r2SCAN+rVV10 gives RbHg2BSe4 [I222] a volume per atom of 26.6 A^3/atom.
r2SCAN meta-GGA gives Ti4Au2In5 [P2/m] a volume per atom of 19.6 A^3/atom.
r2SCAN meta-GGA predicts that the Ba-Au-In compound BaAu2In2 [I4/mmm] has a volume per atom of 26.2 A^3/atom. In the lab, BaAu2In2 (Pnma) shows a volume of 25.51 Å³/atom (293 K, diffraction).
r2SCAN meta-GGA predicts that LaTiSe3 [Pnma] has a volume per atom of 23.6 A^3/atom.
r2SCAN meta-GGA gives the neptunium selenide Np3Se5 [Pnma] a volume per atom of 25.7 A^3/atom. Experimentally, it has a volume of 24.87 Å³/atom (100 K, diffraction).
r2SCAN meta-GGA gives the terbium gold fluoride Tb2Au5F21 [P-1] a volume per atom of 15.0 A^3/atom. In the lab, it shows a volume of 15.35 Å³/atom (diffraction).
r2SCAN+rVV10 predicts that C8H15FN6O4S [P-1] has a volume per atom of 9.2 A^3/atom.
r2SCAN meta-GGA gives the Sr-Ni-Ga compound SrNiGa [P4/nmm] a volume per atom of 23.1 A^3/atom.
r2SCAN+rVV10 predicts that Rb2LaNpS4 [P2/m] has a volume per atom of 29.5 A^3/atom.
r2SCAN meta-GGA gives LiCa2AtO6 [R-3] a volume per atom of 12.6 A^3/atom.
r2SCAN meta-GGA gives the rubidium potassium osmium oxide Rb3K2OsO6 [C2/m] a volume per atom of 17.7 A^3/atom.
r2SCAN+rVV10 gives the aluminum tin selenide Al2SnSe4 [Cccm] a volume per atom of 25.4 A^3/atom.
r2SCAN+U gives Sr2CoTcO6 [P-1] a volume per atom of 12.2 A^3/atom.
r2SCAN+rVV10 gives sulfur dioxide [Aea2] a volume per atom of 17.0 A^3/atom. Experimentally, it has a volume of 18.45 Å³/atom (143 K, diffraction).
r2SCAN meta-GGA gives the molybdenum iron silicide MoFe14Si [Cmmm] a volume per atom of 11.9 A^3/atom.
r2SCAN meta-GGA predicts that the thallium mercury aluminum fluoride TlHgAlF6 [Imma] has a volume per atom of 14.9 A^3/atom.
r2SCAN meta-GGA predicts that the Yb-Ir-Ga compound Yb3Ir3Ga8 [Immm] has a volume per atom of 17.8 A^3/atom.
r2SCAN meta-GGA predicts that the V-Co compound V10Co [C2/m] has a volume per atom of 12.9 A^3/atom.
r2SCAN+rVV10 gives C8H8INO [P2_1/c] a volume per atom of 11.1 A^3/atom.
r2SCAN meta-GGA predicts that the Cu-Zn-Al compound Cu6Zn3Al [P2_1/m] has a volume per atom of 12.3 A^3/atom.
r2SCAN+rVV10 gives the copper plutonium bromide CuPuBr6 [C2/m] a volume per atom of 30.3 A^3/atom.
r2SCAN meta-GGA gives the Sc-Mg-Au-Al compound ScMgAuAl [F-43m] a volume per atom of 18.5 A^3/atom.
r2SCAN meta-GGA gives the Nb-Fe-Ni compound NbFeNi [Imma] a volume per atom of 13.2 A^3/atom.
r2SCAN meta-GGA predicts that the Y-Ni-In compound Y3Ni2In4 [P-6] has a volume per atom of 21.6 A^3/atom.